| Crystal | Symmetry | Case | Method | Remark | Top optical phonon [cm⁻¹] | experiment |
|---|---|---|---|---|---|---|
| TiTlAlAs2 | P-4m2 | - | PET-OMat-S (machine-learned potential) | without LO-TO splitting | 316 | - |
| WMoSeTe3 | P3m1 | -1.5% biaxial strain in the (0001) plane | rev-vdW-DF2 | without LO-TO splitting | 313 | - |
| LaGeAs | I-4m2 | - | MACE-MPA-0 (machine-learned potential) | without LO-TO splitting | 162 | - |
| double perovskite Ba2NbO6Sc | Fm-3m | - | GGA-PBE | without LO-TO splitting | 762 | - |
| Be2Ge2Na | P4/nmm | - | PET-OMAD-S (machine-learned potential) | without LO-TO splitting | 546 | - |
| Al2NP | P-4m2 | - | LDA | without LO-TO splitting | 621 | - |
| alpha-quartz O2Si | P3_221 | biaxially strained by +1% in the (0001) plane | GGA-PBEsol | without LO-TO splitting | 1143 | unstrained O2Si (P3221): highest zone-centre phonon 1157 cm⁻¹ (1.5 K, infrared reflectivity fit) |
| CdGe2N4Sn | Cm | - | MACE-MPA-0+D3(BJ) (machine-learned potential) | without LO-TO splitting | 767 | - |
| zinc-blende FeN | F-43m | - | PET-MAD-S 1.6 (machine-learned potential) | without LO-TO splitting | 667 | - |
| GeSc2Te4 | I-4m2 | - | GGA-PBEsol | without LO-TO splitting | 218 | - |
| γ-BrCu | - | uniaxial [110] strain of +1.6% | PET-MAD-S 1.6 (machine-learned potential) | without LO-TO splitting | 137 | unstrained BrCu (F-43m): highest zone-centre phonon 138 cm⁻¹ (single crystal, 80 K, Raman) |
| AsIn2N | Pmn2_1 | biaxially strained by +1.2% in the (001) plane | GGA-PBE | without LO-TO splitting | 456 | - |
| B6Th | Pm-3m | biaxially strained by -1.6% in the (001) plane | GGA-PBEsol | without LO-TO splitting | 1417 | - |
| BaS6SnTi2 | P4/mmm | - | PET-OMAD-S (machine-learned potential) | without LO-TO splitting | 404 | - |
| Ga2SeTe | P6_3mc | biaxially strained by +3% in the (0001) plane | PBE+D3(BJ) | without LO-TO splitting | 278 | - |
| Mg2Pt | Fm-3m | - | PET-OMat-S (machine-learned potential) | without LO-TO splitting | 268 | - |
| As3B2Ga | Imm2 | biaxially strained by -0.5% in the (001) plane | PET-OMat-S (machine-learned potential) | without LO-TO splitting | 624 | - |
| Au2Ga2S3Se | Pm | - | PET-MAD-S 1.6 (machine-learned potential) | without LO-TO splitting | 343 | - |
| HgTi3 | Pm-3m | - | LDA | without LO-TO splitting | 246 | - |
| CNiSn | F-43m | - | GGA-PBEsol | without LO-TO splitting | 253 | - |
| α-Mg | - | +3% (10-10) biaxial strain, out-of-plane dimension fixed | PBE+D3(BJ) | without LO-TO splitting | 248 | unstrained Mg (hcp, P63/mmc): highest zone-centre phonon 7.23 THz, or 241 cm⁻¹ (290 K, Γ3+ mode, from force-constant fit to measured phonon data) |
| Cl6Cs2CuSc | P-3m1 | fixed Cs2CuAlCl6 cell | GGA-PBEsol | without LO-TO splitting | 308 | - |
| O2SeSrV | P4/mmm | - | PET-OMat-S (machine-learned potential) | without LO-TO splitting | 377 | - |
| BaGe2O6Sr | P4/mmm | - | rigid-ion Morse (force field) | without LO-TO splitting | 724 | - |